Simulation summary

the (001) GdNbO4 surface (I41/a) (terminated by 2 O over GdNb, from the bulk band edges) was studied in HSE06 hybrid DFT, where its E_vac − E_VBM equals 8.38 eV. Within HSE06 hybrid DFT, the (1-11) MnSnF4 surface (P-1) (terminated by F over F and F, from the bulk band edges) is found to have an E_vac − E_VBM of 7.09 eV. the (20-1) Si2SeS3 surface (Cm) (terminated by S over S and 2 Si, from the bulk band edges) was studied in r2SCAN+rVV10, where its E_vac − E_VBM equals 6.36 eV. Within HSE06 hybrid DFT, the (100) surface of Ag3AsS4 (P-43n) (ending in half a plane of Ag over 2 S, from the bulk band edges) is found to have an E_vac − E_VBM of 5.94 eV. the (131) β-FeP4 surface (terminated by P over P and Fe, from the bulk band edges) was studied in r2SCAN meta-GGA, where its E_vac − E_VBM equals 5.47 eV. Within HSE06 hybrid DFT, the (100) Ca3SiO surface (Pnma) (terminated by Ca over CaSiO, from the bulk band edges) (remark: The ionisation energy lies outside the usual range, so it may be wrong) is found to have an E_vac − E_VBM of 1.80 eV. Within r2SCAN meta-GGA, the (010) MgP4 surface (P21/c) (terminated by P over P, from the bulk band edges) is found to have an E_vac − E_VBM of 5.19 eV. the (01-15) delafossite LuAgO2 surface (terminated by half a plane of Ag over O, from the bulk band edges) was studied in HSE06 hybrid DFT, where its E_vac − E_VBM equals 5.61 eV. Within HSE06 hybrid DFT, the (110) alpha-Mn2GeO4 surface (terminated by 2 O over GeO, from the bulk band edges) is found to have an E_vac − E_VBM of 6.38 eV. Within HSE06 hybrid DFT, the (100) surface of Sr2WO5 (Pnma) (ending in 2 O over Sr (out of SrW), O, W (out of SrW) and O, from the bulk band edges) is found to have an E_vac − E_VBM of 6.44 eV. the (10-14) CrF3 surface (R-3c) (terminated by half a plane of CrF over F, from the bulk band edges) was studied in r2SCAN+U, where its E_vac − E_VBM equals 10.20 eV. Within HSE06 hybrid DFT, the (001) β-ZnP2 surface (P21/c) (terminated by ZnP over ZnP and P, from the bulk band edges) is found to have an E_vac − E_VBM of 5.06 eV. the (30-1) HgCdSe2 surface (Cm) (terminated by HgCdSe2 over HgCdSe2, from the bulk band edges) was studied in HSE06 hybrid DFT, where its E_vac − E_VBM equals 5.98 eV. The (101) surface of SrTi(PO4)2 (C2/m) (ending in 2 O over 2 O and P, from the bulk band edges) was studied in r2SCAN meta-GGA, where its E_vac − E_VBM equals 7.91 eV. the (001) MnSe2O5 surface (C2/c) (terminated by Se over O, from the bulk band edges) was studied in r2SCAN+U, where its E_vac − E_VBM equals 5.75 eV. the (10-12) CdZnSe2 surface (P3m1) (terminated by half a plane of Se over Zn, from the bulk band edges) was studied in HSE06 hybrid DFT, where its E_vac − E_VBM equals 6.76 eV. the (100) LaAuO3 surface (Pbcm) (terminated by LaO2 over O, from the bulk band edges) was studied in HSE06 hybrid DFT, where its E_vac − E_VBM equals 6.05 eV. Within r2SCAN meta-GGA, the (010) facet of paracostibite (CoSbS) (terminated by Sb over Co, from the bulk band edges) is found to have an E_vac − E_VBM of 5.23 eV. the (001) V2O5 surface (Pnma) (terminated by half a plane of O over O, O, V, 2 O, V, V, 2 O, V, O, O, 2 O and O, from the bulk band edges) was studied in HSE06 hybrid DFT, where its E_vac − E_VBM equals 9.80 eV. Within r2SCAN meta-GGA, the (001) surface of SrCuScTe2S (Cmcm) (ending in half a plane of SrCuS over Te, from the bulk band edges) is found to have an E_vac − E_VBM of 4.07 eV. the (101) Ca2MnO4 surface (I4/mmm) (terminated by MnO over O, from the bulk band edges) was studied in HSE06 hybrid DFT, where its E_vac − E_VBM equals 6.17 eV. Within r2SCAN meta-GGA, the (101) SrCaSi surface (Pnma) (terminated by SrSi over Sr, from the bulk band edges) is found to have an E_vac − E_VBM of 2.95 eV. The (100) surface of Ba2ZnS3 (Pnma) (ending in Zn over S, from the bulk band edges) was studied in HSE06 hybrid DFT, where its E_vac − E_VBM equals 5.47 eV. the (201) orthorhombic GeSe surface (terminated by Se over Se and 2 Ge, from the bulk band edges) was studied in HSE06 hybrid DFT, where its E_vac − E_VBM equals 5.41 eV. Experiment gives GeSe (orthorhombic (GeS-type, Pnma)) an ionisation energy of 5.47 eV (photoemission).